We ran PBEsol+D3(BJ)-ATM on tetragonal potassium lanthanum hafnium oxide KLaHf₂O₆ in P4/mmm, #123 (remark: without LO-TO splitting) and found that its highest-frequency Γ mode without LO–TO splitting is 792 cm-1.

We ran PBEsol on a sheet of GaSbSe3 (remark: without LO-TO splitting) and found that its highest-frequency Γ mode without LO–TO splitting is 229 cm-1.

When monoclinic intermetallic Ni₄Hg₃Sn₃ in P2/m, #10 is calculated with LDA (remark: without LO-TO splitting), the highest-frequency Γ mode without LO–TO splitting is 215 cm-1.

We ran PBE on tetragonal magnesium chloride in P4₂/mnm, #136 (+2% isotropic strain within the (001) plane) (remark: without LO-TO splitting) and found that its highest-frequency Γ mode without LO–TO splitting is 317 cm-1.

We ran PBEsol on trigonal indium gallium aluminum phosphide InGaAlP₃ in P3m1, #156 (+1% isotropic strain within the (0001) plane) (remark: without LO-TO splitting) and found that its highest-frequency Γ mode without LO–TO splitting is 432 cm-1.

We ran SevenNet-0 (machine-learned potential) on rhombohedral CrZrCN in R3m, #160 (remark: not the ground state; without LO-TO splitting) and found that its highest-frequency Γ mode without LO–TO splitting is 573 cm-1.

We ran SevenNet-l3i5 (machine-learned potential) on rhombohedral scandium calcium hafnium oxide Sc₂CaHfO₆ in R3, #146 (remark: without LO-TO splitting) and found that its highest-frequency Γ mode without LO–TO splitting is 632 cm-1.

When SrPbTi2O6 in Pmm2 is calculated with PBE (remark: without LO-TO splitting), the highest-frequency Γ mode without LO–TO splitting is 742 cm-1.

When monoclinic Ga₂In₂AsSb₃ in Pm, #6 is calculated with MACE-MPA-0 (machine-learned potential) (remark: without LO-TO splitting), the highest-frequency Γ mode without LO–TO splitting is 207 cm-1.

We ran PBE on trigonal InGaSbAs in P3m1, #156 (remark: without LO-TO splitting) and found that its highest-frequency Γ mode without LO–TO splitting is 227 cm-1.

We ran PET-OMAD-S (machine-learned potential) on Be3La2P4 in P-6m2 (-0.75% biaxial strain in the (0001) plane) (remark: without LO-TO splitting) and found that its highest-frequency Γ mode without LO–TO splitting is 720 cm-1.

When B2NP in P-6m2 is calculated with PBE+D3(BJ) (remark: without LO-TO splitting), the highest-frequency Γ mode without LO–TO splitting is 1350 cm-1.

When SiO2 in Pna21 (+1.6% uniaxial strain along [001], other dimensions held) is calculated with non-SCC DFTB (tight binding) (remark: without LO-TO splitting), the highest-frequency Γ mode without LO–TO splitting is 1182 cm-1. As measured, unstrained SiO2 (P42/mnm) has a highest zone-centre phonon of 966.2 cm⁻¹ (Raman).

We ran PBE on trigonal Hg₂SSe in P3m1, #156 (-1.5% isotropic strain within the (0001) plane) (remark: without LO-TO splitting) and found that its highest-frequency Γ mode without LO–TO splitting is 233 cm-1.

When In2AsSb in P-4m2 is calculated with WC (remark: without LO-TO splitting), the highest-frequency Γ mode without LO–TO splitting is 198 cm-1.

When cubic tin disulfide in Fd3̄m, #227 is calculated with PBE (remark: without LO-TO splitting), the highest-frequency Γ mode without LO–TO splitting is 305 cm-1. When SnS2 (P-3m1) is measured, the highest zone-centre phonon is 339 cm⁻¹ (single crystal, room-temperature far-infrared reflectivity).